DFT results

Sr<sub>2</sub>ZnS<sub>3</sub> (Pnma) by PBE0@PBE → calculated bandgap 4.19 eV
tetragonal ZrO<sub>2</sub>, (100) surface, 10.7 Å thick by LDA → calculated bandgap 3.35 eV [expt.: bulk ZrO2 (tetragonal, P42/nmc): band gap 5.8 eV]
Hf<sub>2</sub>S<sub>3</sub>O (P2<sub>1</sub>), (001) surface, 13.1 Å thick by PBE → calculated bandgap 1.54 eV
KHgAs (P6<sub>3</sub>/mmc), (11-20) surface, 9.0 Å thick by PBE+D3 → calculated bandgap 0.76 eV [expt.: bulk KHgAs (P63/mmc): band gap 0.14 eV (single crystal, thermal activation fit of resistivity)]
W<sub>2</sub>SnMoS<sub>6</sub>Se<sub>2</sub>, atomically thin sheet by PBE → calculated bandgap 0.00 eV
antifluorite Na<sub>2</sub>Se (Fm-3m), (110) surface, 9.7 Å thick by HSE06@PBE → calculated bandgap 2.85 eV
PaSb<sub>2</sub>, slab cut parallel to the (100) plane, approximately 9 Å thick, with Pb on the outermost Sb sites by PBEsol → calculated bandgap 0.00 eV
CsI (Fm-3m), (110) surface, 10.8 Å thick by HSE06@PBE → calculated bandgap 4.47 eV [expt.: CsI (Pm-3m): band gap 6.0 eV (approximate, undoped)]
CsAg<sub>3</sub>S<sub>2</sub> (C2/m), (100) surface, 14.6 Å thick by r2SCAN → calculated bandgap 0.82 eV
PAsO<sub>4</sub> (Pnma), atomically thin sheet, 2-layer by HSE06@PBE → calculated bandgap 6.13 eV
SiGe3 (P3m1) by HSE06 → calculated bandgap 0.44 eV
Ga<sub>4</sub>AlP<sub>4</sub>As (R3m) by PBEsol → calculated bandgap 1.21 eV
AlOF (Pmmn), sheet, 3 layers by PBE+D3(BJ) → calculated bandgap 5.58 eV
Hf<sub>2</sub>CuAl<sub>3</sub> (Cm), (010) surface, 4.3 Å thick by PBE → calculated bandgap 0.00 eV
In2AlP2Sb (Imm2), (100) surface, 4.2 Å film by HSE06@PBE → calculated bandgap 2.05 eV
MoAsF (R3m), atomically thin sheet, 2-layer by HSE03 → calculated bandgap 1.29 eV